Calculated properties

* Bi3SbS2Te4 in Cm, two-dimensional (2D) nanosheet, 1 layer: PBE0@PBE computed E_g^dir 2.288 eV
* silver indium sulfide in Pna21: DFT (LDA) computed E_g^dir 0.272 eV [experiment: band gap = 1.98 eV (300 K, polarized electroreflectance)]